Crystal	Symmetry	Functional	Polycrystalline longitudinal sound velocity [km/s]	v_t (polycrystal) [km/s]	Debye temperature from elastic constants [K]	expt.
Zn2SiGeP4	#82	DFT (LDA)	6.559	3.813	474.2	-
Sn3Ge3Si2	#42	PET-OMat-S (machine-learned potential)	4.485	2.665	291.6	-
CdO (cadmium oxide)	#225	CHGNet 0.3.0 (machine-learned potential)	4.371	2.082	291.8	Debye temperature 415 K (cubic)
Sn5SiGe6	P31m	PET-OMAD-S (machine-learned potential)	4.021	2.203	243.4	-
In4Ga2AsP2Sb3	#1	PET-MAD-S 1.6 (machine-learned potential)	4.111	2.294	249.3	-
L10 PdNi	-	RPBE	4.926	2.532	353.3	-
A15 Ta3Au	#223	DFT (PBE)	4.160	2.019	258.0	-
rock-salt calcium telluride	#225	DFT (LDA)	4.241	2.469	261.7	-
B2 ScRu	-	PET-OMat-S (machine-learned potential)	5.176	2.463	323.7	-
α-cesium chloride	#221	DFT (PBE)	2.596	1.456	143.8	longitudinal speed of sound 2.809 km/s (CsCl type, 298 K, Hill average from single-crystal constants, ultrasonic pulse), transverse speed of sound 1.585 km/s (CsCl structure, polycrystal, derived from elastic constants and density, VRH average), Debye temperature 159 K (CsCl structure, 298 K, from elastic constants)
fcc aluminum	-	EAM (force field)	6.594	3.303	432.3	longitudinal speed of sound 6.26 km/s (293 K, isotropic solid), transverse speed of sound 3.04 km/s (298 K), Debye temperature 398 K (fcc)
In6SbAs2P3	#157	r2SCAN+rVV10	4.372	2.353	258.3	-
Si3Ge3N8	#166	PET-OMAD-S (machine-learned potential)	10.04	6.193	975.3	-
B1 yttrium phosphide	-	DFT (PBE)	6.125	3.670	426.6	-
Li3NbS4	P-43m	DFT (PBEsol)	3.317	1.867	204.8	-
Ge3As4	#215	DFT (LDA)	4.341	2.429	284.2	-
Li4Zn4AsP3	#215	DFT (PBEsol)	5.833	3.594	472.0	-
InN	F-43m	AM05	5.449	2.796	373.6	InN (P63mc): Debye temperature 660 K (298 K)
LuSc3S4	Pm-3m	DFT (PBE)	5.841	3.252	409.4	-
BeZnCdTe3	#9	DFT (PBEsol)	3.761	2.026	222.8	-
In3GaSb4	#215	PET-MAD-S 1.6 (machine-learned potential)	3.610	1.980	204.0	-
L12 PdPt3	-	DFT (PBEsol)	4.349	1.930	263.7	-
Si4Sn3Ge	#6	PET-MAD-S 1.6 (machine-learned potential)	4.923	2.756	309.0	-
Ge8SnSi	#8	PET-MAD-S 1.6 (machine-learned potential)	4.639	2.677	307.9	-
Li3TlTe3	#221	PET-MAD-S 1.6 (machine-learned potential)	3.062	1.654	175.2	-
cubic barium stannate	-	SevenNet-0 (machine-learned potential)	5.953	3.441	464.4	longitudinal speed of sound 6150 m/s, or 6.15 km/s (cubic, single crystal, 298 K, flux-grown), transverse speed of sound 3.82 km/s (polycrystal, 95% dense, 295 K, ultrasonic pulse-echo), Debye temperature 522 K (cubic, ceramic, from elastic constants)
Ga2Al4P2SbAs3	#1	MACE-MPA-0+D3(BJ) (machine-learned potential)	5.736	3.016	354.9	-
NaCl-type strontium sulfide	-	DFT (PBE)	5.076	3.008	327.2	-
zinc-blende CdTe	F-43m	SevenNet-l3i5 (machine-learned potential)	3.054	1.454	147.0	longitudinal speed of sound 3.4 km/s (zincblende, 300 K), transverse speed of sound 1.7 km/s (zincblende, 300 K), Debye temperature 160 K (cubic)
MgCd2ZnTeSe3	#1	DFT (PBEsol)	3.767	1.820	201.7	-
Lu2AlGaO6	#146	DFT (PBE)	5.496	3.076	457.2	-
AlInB3N5	Cm	DFT (PBEsol)	9.749	5.618	921.0	-